crystal	space group	method	remark	result	expt.
tetragonal W$_4$NiP	#124	r2SCAN	-	maximum local magnetic moment 0.31 Bohr magnetons; net magnetization 0.00 T; magnitude of the spin polarisation of the Fermi-level density of states 0.0 %; ferromagnetic stabilization energy relative to the lowest competing magnetic order -5 meV per magnetic atom	-
orthorhombic K$_2$FeO$_3$	#63	r2SCAN+U	-	maximum local magnetic moment 3.11 Bohr magnetons; net magnetization 0.00 T; ferromagnetic stabilization energy relative to the lowest competing magnetic order -109 meV per magnetic atom	-
LaMnO4	I41/amd	PBE	-	maximum local magnetic moment 1.34 Bohr magnetons; net magnetization 0.00 T; ferromagnetic stabilization energy relative to the lowest competing magnetic order -11 meV per magnetic atom	-
9R-BaRuO3	R-3m	r2SCAN	-	maximum local magnetic moment 0.98 Bohr magnetons; net magnetization 0.00 T	BaRuO3 (3C cubic perovskite, Pm-3m): saturation moment per atom 0.16 μB
monoclinic ZnCr$_2$F$_6$	#14	r2SCAN	-	maximum local magnetic moment 3.09 Bohr magnetons; net magnetization 0.00 T; ferromagnetic stabilization energy relative to the lowest competing magnetic order -1 meV per magnetic atom	-
rhombohedral ScU$_3$O$_6$(OH)$_6$	#148	r2SCAN+U	-	maximum local magnetic moment 0.88 Bohr magnetons; net magnetization 0.00 T; ferromagnetic stabilization energy relative to the lowest competing magnetic order -8.3 meV per magnetic atom	-
Co2Sc3F15	Amm2	r2SCAN+U	-	maximum local magnetic moment 3.15 Bohr magnetons; net magnetization 0.00 T; ferromagnetic stabilization energy relative to the lowest competing magnetic order -95 meV per magnetic atom	-
NaCrTe2	P-3m1	r2SCAN+rVV10	the magnetic order is undecided	maximum local magnetic moment 3.19 Bohr magnetons; net magnetization 0.00 T; ferromagnetic stabilization energy relative to the lowest competing magnetic order -1 meV per magnetic atom	saturation moment per atom 0.65 μB (single crystal, in a saturating field, 2 K, SQUID magnetometry)
tetragonal Li$_2$AgFeO$_4$	#119	r2SCAN+U	-	maximum local magnetic moment 3.95 Bohr magnetons; net magnetization 0.00 T; ferromagnetic stabilization energy relative to the lowest competing magnetic order -176 meV per magnetic atom	-
PtSbF8	P-1	r2SCAN	the magnetic order is undecided	maximum local magnetic moment 0.45 Bohr magnetons; net magnetization 0.08 T; ferromagnetic stabilization energy relative to the lowest competing magnetic order 0.0 meV per magnetic atom	-
quadruple perovskite YbCu$_3$Mn$_4$O$_{12}$	-	r2SCAN	the magnetic order is undecided	maximum local magnetic moment 2.64 Bohr magnetons; net magnetization 0.56 T; magnitude of the spin polarisation of the Fermi-level density of states 100 %	-
orthorhombic copper hydroxyfluoride	#33	PBE0	-	maximum local magnetic moment 0.78 Bohr magnetons; net magnetization 0.00 T; ferromagnetic stabilization energy relative to the lowest competing magnetic order -8 meV per magnetic atom	-
MnNiSb	P63/mmc	r2SCAN	-	maximum local magnetic moment 3.81 Bohr magnetons; net magnetization 0.95 T; magnitude of the spin polarisation of the Fermi-level density of states 37 %; ferromagnetic stabilization energy relative to the lowest competing magnetic order 5 meV per magnetic atom	MnNiSb (C1_b half-Heusler, F-43m): saturation magnetisation 0.842 T; MnNiSb (F-43m): ordered moment 3.85 μB (for Mn, XMCD sum rules)
monoclinic Na$_3$CoFeO$_4$	#5	r2SCAN	-	maximum local magnetic moment 3.51 Bohr magnetons; net magnetization 0.00 T; ferromagnetic stabilization energy relative to the lowest competing magnetic order -118.2 meV per magnetic atom	-
hexagonal Ba$_3$MnSe$_5$	#176	r2SCAN+rVV10	-	maximum local magnetic moment 4.42 Bohr magnetons; net magnetization 0.00 T; ferromagnetic stabilization energy relative to the lowest competing magnetic order -59 meV per magnetic atom	-
tetragonal KBaFe$_2$O$_4$	#82	r2SCAN	-	maximum local magnetic moment 3.55 Bohr magnetons; net magnetization 0.10 T; ferromagnetic stabilization energy relative to the lowest competing magnetic order -257 meV per magnetic atom	-